DFT results

At the HSE06@PBE level, Mg1 Se2 Zn1 (R3̄m) shows a calculated energy gap of 1.1 eV. At the RPBE level, a sheet of HfSSe (on the lattice of PtSSe) shows a calculated energy gap of 0.8 eV. According to GW (G0W0 from LDA), hexagonal diamond silicon (P6₃/mmc) (+2.4% axial strain in the [0001] direction) (remark: doubtful: the step to a band edge, which was taken from another method's bands, may not hold here) has a calculated energy gap of 1.1 eV. Experiment gives unstrained Si (4-layer polytype, P63/mmc) a band gap of 1.2 eV (optical transmission). According to DFT (r2SCAN), C3 Ge1 Si4 (Amm2) (+1% axial strain in the [001] direction) has a calculated energy gap of 0.0 eV.